Computed values

In the lab, GaAs (ZnS type, F-43m) shows a band gap of 1.35 eV (298 K). At the DFT-HSE06 level, wurtzite GaAs shows a calculated minimum direct energy gap of 1.35 eV.

According to r²SCAN+rVV10, ZnSi$_4$P$_4$Br$_2$ in #166 has an elastic shear modulus of 25 GPa and an elastic modulus of 61 GPa.

According to DFT-r2SCAN, Ce$_2$AsO$_2$ in #194 has a max. atomic moment of 0.56 Bohr magnetons, a net magnetization of 0.00 T, a magnitude of the spin polarisation of the Fermi-level density of states of 0.0 % and a magnetic energy difference ΔE = E$_{other}$ − E$_{FM}$ (lowest-energy other order) of -3 meV per magnetic atom.

According to r²SCAN+rVV10, ScIBr in #87 has a volumetric mass density of 4.55 g cm⁻³, an energy relative to competing phases of 38 meV atom⁻¹ and an atomization energy per atom of 3.88 eV per atom.

According to DFT-r2SCAN, double perovskite Rb$_2$LiYBr$_6$ has an electronic part of the relative permittivity at the r²SCAN level of 3.07.

According to DFT-HSE06, K$_2$GeBr$_6$ in #225 has a calculated band gap E$_g$ of 1.49 eV.

According to r²SCAN+rVV10, Rb$_4$HgAs$_2$ in #166 has a volumetric mass density of 3.95 g cm⁻³ and an atomization energy per atom of 1.99 eV per atom.

According to DFT-r2SCAN, Li$_2$ReIrB$_2$ in #43 has a max. atomic moment of 0.16 Bohr magnetons, a net magnetization of 0.05 T, a magnitude of the spin polarisation of the Fermi-level density of states of 0.0 % and a magnetic energy difference ΔE = E$_{other}$ − E$_{FM}$ (lowest-energy other order) of 3 meV per magnetic atom.

According to DFT-PBE, YRh$_5$ in #191 has a net magnetization of 0.00 μB per atom.

At the DFT-r2SCAN level, BaLaCu$_4$O$_8$ in #71 shows a formation energy of -1.61 eV per atom.

As measured, K2SrP4O12 (I-4) has a volume of 14.83 Å³/atom (diffraction). At the PBEsol, at 300 K with vibrations level, K$_2$SrP$_4$O$_{12}$ in #82 shows a vibrationally corrected PBEsol equilibrium volume at 300 K of 15.31 A^3/atom.

Measurements on CaSO4 (Cmcm) find a density of 2.9 g/cm³ (anhydrite, given as specific gravity). At the r²SCAN0 level, insoluble anhydrite (CaSO$_4$) shows a calculated minimum direct energy gap of 9.92 eV, a volumetric mass density of 3.01 g cm⁻³ and an energy relative to competing phases of -272 meV atom⁻¹.

According to DFT-PBE, Tm$_4$Nb$_2$O$_{11}$ in #2 has a volumetric mass density of 8.25 g cm⁻³.

At the r²SCANh level, PbCuO$_2$Br in #65 shows a formation energy of -0.87 eV per atom.

According to r²SCAN+rVV10 fit to orders, FeGa4N5 in C2 (transition: Néel) has a Curie–Weiss temperature Θ$_{CW}$ from exchange parameters fitted to magnetic orderings of -1945 K, a magnon bandwidth W from a fit to the energies of magnetic configurations of 178 meV and a magnon velocity v$_m$ by energy-mapping analysis of 62.8 km s⁻¹.

At the r²SCAN, from the elastic constants level, NiV$_3$S$_6$ in #1 shows a longitudinal sound velocity v$_l$ (polycrystalline average) of 5.69 km s⁻¹, a polycrystalline transverse sound velocity of 3.39 km s⁻¹ and an elastic Debye temperature of 435 K.